Simulation summary

We ran evGW0 on tetragonal PbWO4 (at the r2SCAN geometry) and found that its calculated energy gap is 5.3 eV. Experimentally, PbWO4 (I41/a) has an optical gap of 4.2 eV (room-temperature reflectance maximum).
We ran revPBE+D3 on hexagonal Ni2Mo3O8 [P6_3mc] (remark: D3 may have made this false) and found that its calculated energy gap is 0.4 eV. As measured, it has a band gap of 1.7 eV (polar hexagonal A2Mo3O8 (kamiokite type), single crystal, optical transmittance).
When tetragonal TbB4 [P4/mbm] is calculated with GGA-PBE, the lattice parameter a is 7.117 Å and the length of lattice vector c is 4.032 Å. When it is measured, a = 7.12, c = 4.031 Å (diffraction).
When B2 ScAu is calculated with r2SCAN+D3, the enthalpy of formation is -0.9 eV/atom. As measured, ScAu (Pm-3m) has a formation enthalpy of -152 kJ/mol.
We ran SCAN on triclinic LiSrAl3N4 [P-1] and found that its lattice parameter a is 5.825 Å, its cell length b is 7.457 Å, its length of lattice vector c is 9.895 Å, its unit-cell parameter α is 83.64 deg, its lattice angle β is 76.83 deg and its unit-cell parameter γ is 79.59 deg.
When monoclinic CrF2 [P2_1/c] is calculated with B3LYP (remark: in its own antiferromagnetic order), the magnetic moment per atom is 0.0 Bohr magnetons per atom.
We ran r2SCAN0 on corundum-type Mg4Nb2O9 and found that its calculated energy gap is 6.5 eV.
When Ba2CuTeO6 [C2/m] is calculated with r2SCANh, the enthalpy of formation is -2.0 eV/atom.
We ran HSEsol on tetragonal MnNi [P4/mmm] and found that its m_spin(Mn) is 3.95 Bohr magnetons and its m_spin(Ni) is 1.10 Bohr magnetons. Experiment gives MnNi (CuAu type, P4/mmm) an ordered moment of 3.8 μB (for Mn, 0 K).
We ran r2SCAN+D4 on 211 MAX phase V2AlC and found that its volume per atom is 12 A^3/atom.
We ran BEEF-vdW on AlV4S8 [F-43m] and found that its magnetic moment per atom is 0.4 Bohr magnetons per atom.
When pyrochlore Nd2Zr2O7 is calculated with PBE+D3, the ω_max(Γ) with LO-TO splitting is 738 cm-1.
When orthorhombic Cu2MgSiS4 [Pmn2_1] is calculated with DFT-LDA, the lattice parameter a is 7.446 Å, the cell length b is 6.280 Å and the length of lattice vector c is 6.074 Å. As measured, it has a = 7.563, b = 6.448, c = 6.179 Å (293 K, diffraction, on the paper's own axes).
When trigonal ZrSeS [P3m1] is calculated with r2SCANh, the calculated energy gap is 1.5 eV. Measurements on ZrSeS (alloy, P-3m1) find a band gap of 1.32 eV (optical absorption).
We ran r2SCAN meta-GGA on α-Al2O3 [R-3c] (on the r2SCAN+rVV10 structure) and found that its high-frequency dielectric constant is 3.05. As measured, Al2O3 (R-3c) has an electronic permittivity of 3.1 (single crystal, 300 K).
We ran r2SCAN meta-GGA on η-TiNi3 [P63/mmc] and found that its elastic stiffness coefficient c33 is 398 GPa, its elastic stiffness coefficient c44 is 92.9 GPa and its elastic stiffness coefficient c66 is 112 GPa.
When orthorhombic BaCoF4 [Cmc2_1] is calculated with HSEsol, the volume per atom is 15 A^3/atom. In the lab, it shows a volume of 15.02 Å³/atom (diffraction).
When CdCl2-type CoCl2 [R-3m] is calculated with r2SCAN+U+rVV10, the volume per atom is 21 A^3/atom. Experiment gives CoCl2 (R-3m) a volume of 21.09 Å³/atom (diffraction).
We ran DFT-LDA on double perovskite Ba2NiWO6 and found that its volume per atom is 12 A^3/atom. Measurements on it find a volume of 13.12 Å³/atom (diffraction).
We ran GGA-PBEsol on tetragonal spinel LiZnNbO4 [P4_322] (remark: of the electrons alone, at long wavelengths) and found that its optical refractive index is 2.15 and its Δn is 0.0471.
We ran HSE06 with spin-orbit coupling on tetragonal PtS (at the r2SCAN geometry) and found that its calculated min. direct gap is 1.66 eV. When it is measured, the band gap is 0.64 eV (tetragonal, B17, polycrystal, thermal gap, p-type).
We ran r2SCAN, corrected for spin-orbit coupling on avicennite (Tl2O3) and found that its calculated energy gap is 0.0 eV. Measurements on it find a band gap of 1.4 eV.
When monoclinic Y2Mo4O15 [P2_1/c] is calculated with r2SCANh, the enthalpy of formation is -2.6 eV/atom.
When C15 ZrCr2 [Fd-3m] is calculated with rVV10, the bulk modulus B_0 is 181 GPa. Experiment gives it a bulk modulus of 162 GPa (C15).
When aluminate sodalite Ca4Al6WO16 [I-43m] is calculated with r2SCAN+rVV10, the E_coh is 6.35 eV/atom.
When alpha-NiS [P63/mmc] is calculated with optB86b-vdW, the lattice parameter a is 3.434 Å and the length of lattice vector c is 5.163 Å. Experimentally, it has a = 9.62 Å (β, hexagonal).
When tetragonal LaOCl is calculated with RPBE, the lattice parameter a is 4.166 Å and the length of lattice vector c is 7.211 Å. In experiments on LaOCl (P4/nmm), a = 4.117, c = 6.881 Å.
When orthorhombic GdScO3 [Pnma] is calculated with GGA-PBE, the calculated min. direct gap is 3.34 eV.
When pyrite-type OsTe2 is calculated with r2SCANh, the enthalpy of formation is -0.2 eV/atom.
When zinc-blende BeSe [F-43m] is calculated with r2SCAN0, the enthalpy of formation is -1.0 eV/atom.
When monoclinic HfO2 [P21/c] is calculated with RPBE, the calculated min. direct gap is 4.19 eV. Measurements on it find a smallest direct gap of 5.61 eV (monoclinic, powder, 300 K, diffuse reflectance).
We ran BLYP on Ta2NiS5 [Cmcm] (remark: it relaxed far from the starting structure) and found that its calculated energy gap is 0.1 eV. Measurements on it find a band gap of 0.3 eV (single crystal, 15 K, electronic Raman scattering).